According to r2SCAN, hexagonal Cu₂Ni₃Y in P6/mmm (-0.75% biaxial strain in the (0001) plane) has a minimum optical phonon frequency ω_min at the Γ point (imaginary modes negative) of 61.76 1/cm. At the TM level, KCuAgBiCl6 in R3 (remark: doubtful: it relaxed to a cell whose proportions differ from the given one's by over 8%) shows a ΔE_f of -1.01 eV atom⁻¹. When BFe (Pnma) is measured, the volume is 8.23 Å³/atom (300 K, diffraction). At the CHGNet 0.3.0 (machine-learned potential) level, hexagonal BFe in P6̄m2 shows a mean atomic volume of 8.3 Å³/atom. According to PBEsol, tetragonal BeHg₂MgTe₄ in P4̄m2 has a c13 of 37.30 GPa, a c33 of 60.27 GPa, a c44 of 19.60 GPa, a Voigt-Reuss-Hill Poisson ratio ν_VRH of 0.341, a longitudinal acoustic velocity (polycrystalline average) of 3.191 km s⁻¹ and a transverse elastic wave velocity in the polycrystal of 1.569 km s⁻¹. According to r2SCAN+rVV10, monoclinic Ca₃ClI₂In₃S₃ in Cm has a ΔE_f of -1.61 eV atom⁻¹. According to PBEsol, tetragonal InNiSn in I4/mmm has a mean atomic volume of 19.1 Å³/atom. According to PBEsol, Mg3Zn2Sn in P4/mmm (remark: without LO-TO splitting) has a highest phonon wavenumber at q = 0 (without LO–TO splitting) of 230 1/cm. According to PET-MAD-S 1.6 (machine-learned potential), triclinic AlAs₃BGaInN in P1 has a transverse elastic wave velocity in the polycrystal of 3.171 km s⁻¹ and a Debye temperature from elastic constants of 400.1 K.